| Compound | Space group | System | Method | Remark | Result | measured |
|---|---|---|---|---|---|---|
| NiCu | Pm-3m | - | RPBE | - | calculated energy band gap 0.00 eV | - |
| Bi2Sc2Se3Te3 | Cm | - | PBE+D3(BJ) | - | effective mass of electrons 0.43 m_0 | - |
| In2PSb | No. 160 | [0001] axis strained uniaxially by +1.5% | vdW-DF-cx | - | calculated energy band gap 0.00 eV | - |
| Si | No. 12 | +1.6% (001) biaxial strain | DFT-PBEsol | without LO-TO splitting | ω_max(Γ) 524 cm-1 | unstrained Si (diamond, Fd-3m): highest zone-centre phonon = 520.2 cm⁻¹ (single crystal, 298 K, Raman scattering) |
| TiMoN2 | P63/mmc | -3% biaxial strain in the (0001) plane | DFT-PBEsol | - | density of states within about 0.2 eV of the Fermi energy 0.559 states/eV per atom | - |
| AlGa2P2Sb | No. 119 | - | PBE+D3(BJ)+SOC | - | effective mass of electrons 0.08 m_0 | - |
| BiBr3 | P63/m | - | BLYP | doubtful: it relaxed to a cell whose proportions differ from the given one's by over 8% | V/N 50.9 Å3/atom | BiBr3 (C2/m): volume = 36.37 Å³/atom (diffraction) |
| Zr2N2S | No. 164 | +2.4% equibiaxial strain in (11-20), other strain components zero | HSE06@PBE | - | calculated energy band gap 1.63 eV | Zr2N2S (P63/mmc): optical gap = 2.9 eV (film, nanostructure, 99 nm, ellipsometry) |
| intermetallic Ni3CuAl4 | No. 123 | +3% [001] uniaxial strain, lateral dimensions fixed | DFT-PBEsol | - | calculated energy band gap 0.00 eV | - |
| 4H-SiC | - | - | DFT (LDA) | - | calculated lowest direct bandgap 3.315 eV | SiC (cubic, F-43m): smallest direct gap = 6.0 eV (300 K) |
| NbWMo2S8 | P3m1 | +0.75% biaxial strain in the (0001) plane | GFN1-xTB (tight binding) | doubtful: the average over energy may be far from the value at the Fermi level itself, and can even change the other way | density of states within about 0.4 eV of the Fermi energy 0.238 states/eV per atom | - |
| CsGeFI2 | No. 123 | - | rev-vdW-DF2 | - | V/N 34.4 Å3/atom | - |